Calculated properties

Q: What does HSE06 give for SnGa$_{2}$Te [P$\bar{4}$m2, no. 115]?
A: The calculated band gap is 0.37 eV.

Q: What does r2SCAN+D4 give for HfBr [R-3m] (remark: without spin-orbit coupling)?
A: The calculated band gap is 0.00 eV.

Task: estimate the an optimally tuned hybrid with spin-orbit coupling result for Cd3Te2Se [Cc].
Answer: calculated band gap 1.61 eV

Task: estimate the LDA result for Nb$_{5}$Se$_{8}$ [C2/m, no. 12].
Answer: calculated band gap 0.00 eV

Q: What does HSE06 give for triclinic nickel(II) metavanadate?
A: The calculated band gap is 3.16 eV.

Task: estimate the r2SCAN result for Hf4C3 [C2/m].
Answer: calculated band gap 0.00 eV

Q: What does DD-r2SCANH with spin-orbit coupling give for lead(II) chromate (PbCrO$_{4}$) [P2$_{1}$/c, no. 14]?
A: The calculated band gap is 3.37 eV.
Experiment gives PbCrO4 (P21/c) a band gap of 2.3 eV (monazite, monoclinic P21/n, optical absorption).

Q: What does HSE06 give for IrSnCuS$_{4}$ [P4$_{1}$22, no. 91]?
A: The calculated band gap is 2.05 eV.

Task: estimate the HSE06 result for Cs2SmF5 [Pnma] (remark: 4f levels left out).
Answer: calculated band gap 8.67 eV

Task: estimate the HSE06 result for barium zinc tantalum oxide (Ba$_{3}$ZnTa$_{2}$O$_{9}$) [P$\bar{3}$m1, no. 164].
Answer: calculated band gap 4.97 eV

Task: estimate the vdW-DF3-opt2 result for molybdenum(IV) telluride (MoTe$_{2}$) [P2$_{1}$/m, no. 11].
Answer: calculated band gap 0.00 eV
Experiment gives MoTe2 (P21/m) a band gap of 0.01 eV (film, 1 layer, Arrhenius fit of resistance near charge neutrality).

Q: What does r2SCAN give for Co$_{7}$Zr$_{4}$Ge$_{6}$ [Im$\bar{3}$m, no. 229]?
A: The calculated band gap is 0.00 eV.

Task: estimate the HSE06 result for MgCu$_{2}$SiTe$_{4}$ [I$\bar{4}$, no. 82].
Answer: calculated band gap 1.53 eV

Q: What does HSE06 give for MgP2 [I4122]?
A: The calculated band gap is 1.98 eV.

Task: estimate the r2SCAN+D4 result for α-zinc pyrovanadate [C2/c, no. 15].
Answer: calculated band gap 2.76 eV

Q: What does DD-r2SCANH with spin-orbit coupling give for defect chalcopyrite mercury gallium telluride [I$\bar{4}$, no. 82]?
A: The calculated band gap is 1.27 eV.

Q: What does rev-vdW-DF2 give for dilithium hexafluorozirconate (Li$_{2}$ZrF$_{6}$) [P$\bar{3}$1m, no. 162]?
A: The calculated band gap is 6.79 eV.

Task: estimate the HSE06 result for InZn$_{2}$AgTe$_{4}$ [I$\bar{4}$2m, no. 121].
Answer: calculated band gap 1.47 eV

Task: estimate the HSE06 result for In$_{2}$SrP$_{2}$ [P6$_{3}$/mmc, no. 194].
Answer: calculated band gap 1.02 eV

Q: What does HSE06 give for Bi4MgO9 [P2/c]?
A: The calculated band gap is 2.38 eV.

Task: estimate the r2SCAN result for Al2BiP [I-42d].
Answer: calculated band gap 1.19 eV

Task: estimate the HSE06 result for AlZnAsSe [Cc, no. 9].
Answer: calculated band gap 2.54 eV

Task: estimate the r2SCAN+rVV10 result for ordered Ga$_{0.5}$Al$_{0.5}$Sb [I$\bar{4}$2d, no. 122].
Answer: calculated band gap 1.10 eV

Q: What does HSE06 give for Ba8Bi4H2O [I4/mmm]?
A: The calculated band gap is 1.07 eV.

Task: estimate the r2SCANh result for PrRbO$_{2}$ [R$\bar{3}$m, no. 166] (remark: 4f levels left out).
Answer: calculated band gap 4.60 eV

Task: estimate the HSE06 result for InZnAsTe [R3m, no. 160].
Answer: calculated band gap 1.02 eV

Q: What does HSE06 give for Bi2MnS4 [C2/m]?
A: The calculated band gap is 1.82 eV.

Task: estimate the HSEsol result for InSbS$_{4}$ [P2/m, no. 10].
Answer: calculated band gap 1.19 eV

Task: estimate the HSE06 result for InZnAgS$_{3}$ [Cm, no. 8].
Answer: calculated band gap 1.56 eV

Task: estimate the HSE06 result for Cd2GeSiAs4 [I-4].
Answer: calculated band gap 0.93 eV

Q: What does HSE06 give for La3InTe2 [C2/m]?
A: The calculated band gap is 0.00 eV.

Q: What does HSE06 give for CuIn5Te8 [C2]?
A: The calculated band gap is 0.97 eV.
As measured, CuIn5Te8 (alloy, I-42m) has a band gap of 0.94 eV (UV-vis absorption).